Within PW91, CdScInO4 (R3m) is found to have a theoretical widest band gap in the vicinity of the Fermi level of 1.213 eV and a theoretical E_gap (HOMO-LUMO) of 1.213 eV.
Within DFT-HSE06, Ni substituting for Ti (site 2 of 2) in hexagonal BaTiO3 (P63/mmc) (1 in 6) (remark: doubtful) is found to have a theoretical widest band gap in the vicinity of the Fermi level of 1.967 eV. As measured, undoped BaTiO3 (tetragonal, P4mm) has a band gap of 3.2 eV (approximate).
Within DFT-HSE06, Fe substituting for Si (Fe_Si) (site 1 of 2) in ordered Ge0.25Si0.75O2 (Immm) (1 out of 9) (remark: doubtful) is found to have a theoretical widest band gap in the vicinity of the Fermi level of 2.098 eV.
A neutral Al-on-Sc antisite (site 1 of 2) in Sc2AlN3 (C2/m) (24-atom cell) was studied in DFT-HSE06, where its theoretical widest band gap in the vicinity of the Fermi level equals 1.788 eV and its theoretical E_gap (HOMO-LUMO) equals 1.788 eV.
Mg2CdZn3O6 (P3m1) was studied in DFT (LDA), where its theoretical widest band gap in the vicinity of the Fermi level equals 0.479 eV and its theoretical E_gap (HOMO-LUMO) equals 0.479 eV.
Within PBE+D3, a neutral Se antisite on the Sb site (Se_Sb) (5-fold site) in diantimony triselenide (Pnma) (calculated in a cell of 40 atoms) is found to have a theoretical widest band gap in the vicinity of the Fermi level of 0.260 eV and a theoretical E_gap (HOMO-LUMO) of 0.000 eV. Experiment gives undoped Sb2Se3 (orthorhombic, Pnma) a band gap of 1.2 eV.
A neutral Zn-on-S antisite (site 5 of 6) in HgZn7S6Se2 (Cm) (32-atom cell) was studied in DFT-PBEsol, where its theoretical widest band gap in the vicinity of the Fermi level equals 0.641 eV and its theoretical E_gap (HOMO-LUMO) equals 0.104 eV.
Within DFT-r2SCAN, a 2D slab of Pt3SSe5 is found to have a theoretical widest band gap in the vicinity of the Fermi level of 1.720 eV and a theoretical E_gap (HOMO-LUMO) of 1.720 eV.
Within HSE06@PBE, ordered W0.25Mo0.75S2 (Pmm2) is found to have a theoretical widest band gap in the vicinity of the Fermi level of 1.365 eV and a theoretical E_gap (HOMO-LUMO) of 1.365 eV.
Within DFT-r2SCAN, zinc-blende cadmium(II) telluride (F-43m) is found to have a theoretical widest band gap in the vicinity of the Fermi level of 1.102 eV and a theoretical E_gap (HOMO-LUMO) of 1.102 eV. When it is measured, the band gap is 1.5 eV (bulk).
Ca4Hf3ZrS12 (Pm) was studied in DFT-PBE, where its theoretical widest band gap in the vicinity of the Fermi level equals 0.481 eV and its theoretical E_gap (HOMO-LUMO) equals 0.481 eV.
Within HSEsol, a neutral N vacancy (site 6 of 6) in Y2Sc3InN6 (Pm) (36-atom cell) is found to have a theoretical widest band gap in the vicinity of the Fermi level of 1.142 eV, a theoretical E_gap (HOMO-LUMO) of 0.306 eV, a net spin magnetic moment per cell of 1 μ_B and a largest atomic spin magnetic moment of 0.065 μ_B.
A neutral Cd vacancy (V_Cd) (site 2 of 2) in MgCd2ZnO4 (R3m) (calculated in a cell of 32 atoms) was studied in LAK, where its theoretical widest band gap in the vicinity of the Fermi level equals 0.816 eV and its theoretical E_gap (HOMO-LUMO) equals 0.000 eV.
Within HSE06@PBE, ordered ZnS0.8Se0.2 (I-4) is found to have a theoretical widest band gap in the vicinity of the Fermi level of 2.902 eV and a theoretical E_gap (HOMO-LUMO) of 2.902 eV.
Within PBE0, wurtzite CuI (P63mc) is found to have a theoretical widest band gap in the vicinity of the Fermi level of 3.585 eV and a theoretical E_gap (HOMO-LUMO) of 3.585 eV. Experimentally, CuI (sphalerite, F-43m) has a band gap of 2.95 eV (298 K, direct).
Within DFT (LDA), InGa2N3 (P3m1) is found to have a theoretical widest band gap in the vicinity of the Fermi level of 0.340 eV and a theoretical E_gap (HOMO-LUMO) of 0.340 eV.
A neutral Al antisite on the Ga site (Al_Ga) in GaAl2As3 (I-4m2) (calculated in a cell of 30 atoms) was studied in HSE06@PBE, where its theoretical widest band gap in the vicinity of the Fermi level equals 2.081 eV and its theoretical E_gap (HOMO-LUMO) equals 2.081 eV.
A neutral Zn vacancy in Mg3ZnO4 (Pm-3m) (32-atom cell) was studied in PBE+D3(BJ)+U, where its theoretical widest band gap in the vicinity of the Fermi level equals 3.683 eV and its theoretical E_gap (HOMO-LUMO) equals 0.000 eV.
C substituting for N (site 6 of 8) in GeSi5N8 (Pm) (1 in 16) was studied in PBE0@PBE, where its theoretical widest band gap in the vicinity of the Fermi level equals 3.067 eV, its theoretical E_gap (HOMO-LUMO) equals 2.579 eV, its net spin magnetic moment per cell equals 1 μ_B and its largest atomic spin magnetic moment equals 0.224 μ_B.
Within HSE06@PBE, a neutral Te vacancy (V_Te) (site 4 of 5) in Mg2HgZn2Te5 (Cm) (calculated in a cell of 30 atoms) is found to have a theoretical widest band gap in the vicinity of the Fermi level of 1.460 eV and a theoretical E_gap (HOMO-LUMO) of 1.460 eV.
ordered Si0.5Ge0.5 (Pm) was studied in TPSS, where its theoretical widest band gap in the vicinity of the Fermi level equals 0.360 eV and its theoretical E_gap (HOMO-LUMO) equals 0.360 eV. When Si0.5Ge0.5 (alloy, amorphous) is measured, the optical gap is 1.45 eV (film, hydrogenated a-Si,Ge:H, about 50 at.% Ge, glow discharge, Tauc plot).
A neutral Sc antisite on the In site (Sc_In) in Sc2InN3 (Immm) (calculated in a cell of 30 atoms) was studied in revPBE, where its theoretical widest band gap in the vicinity of the Fermi level equals 1.106 eV and its theoretical E_gap (HOMO-LUMO) equals 1.106 eV.
Neutral H in an interstitial position (H_i) in 2H-germanium carbide (calculated in a cell of 48 atoms) was studied in r²SCAN+D3(BJ)-ATM, where its theoretical widest band gap in the vicinity of the Fermi level equals 1.546 eV and its theoretical E_gap (HOMO-LUMO) equals 0.504 eV.
Neutral O in an interstitial position (O_i) in alpha-trisilicon tetranitride (calculated in a cell of 28 atoms) was studied in GFN1-xTB (tight binding), where its theoretical widest band gap in the vicinity of the Fermi level equals 4.660 eV and its theoretical E_gap (HOMO-LUMO) equals 4.660 eV. In the lab, undoped Si3N4 (P31c) shows an optical gap of 5.6 eV (powder, diffuse reflectance edge).
Within HSEsol, K4PtNiH4 (P4/mmm) is found to have a theoretical widest band gap in the vicinity of the Fermi level of 0.620 eV and a theoretical E_gap (HOMO-LUMO) of 0.620 eV.
A neutral Zn vacancy (V_Zn) in ordered Mg0.5Zn0.5O (R3m) (calculated in a cell of 28 atoms) was studied in DFT-PBEsol, where its theoretical widest band gap in the vicinity of the Fermi level equals 1.983 eV and its theoretical E_gap (HOMO-LUMO) equals 0.000 eV. Experiment gives Mg0.5Zn0.5O (alloy, P63mc) a band gap of 4.5 eV (film).
Within DFT-PBEsol, a neutral Zr interstitial in HfZr3O8 (Pmm2) (24-atom cell) is found to have a theoretical widest band gap in the vicinity of the Fermi level of 1.611 eV and a theoretical E_gap (HOMO-LUMO) of 0.702 eV.
In substituting for Ca in CaSeO4 (I41/a) (1 in 4) was studied in PBE+D3, where its theoretical widest band gap in the vicinity of the Fermi level equals 1.068 eV and its theoretical E_gap (HOMO-LUMO) equals 0.000 eV.
Within DFT-PBE, ordered Cd0.125Zn0.875S (P3m1) is found to have a theoretical widest band gap in the vicinity of the Fermi level of 1.572 eV and a theoretical E_gap (HOMO-LUMO) of 1.572 eV.
Ti substituting for Cr (Ti_Cr) in LiCrS2 (C2/m) (1 out of 8) was studied in DFT-r2SCAN, where its theoretical widest band gap in the vicinity of the Fermi level equals 0.966 eV and its theoretical E_gap (HOMO-LUMO) equals 0.000 eV.
Hf2ZrS5Se (P3m1) was studied in PBE+D3(BJ), where its theoretical widest band gap in the vicinity of the Fermi level equals 0.369 eV and its theoretical E_gap (HOMO-LUMO) equals 0.369 eV.
Within DFT-PBEsol, ScBiO3 (R3c) is found to have a theoretical widest band gap in the vicinity of the Fermi level of 3.076 eV and a theoretical E_gap (HOMO-LUMO) of 3.076 eV.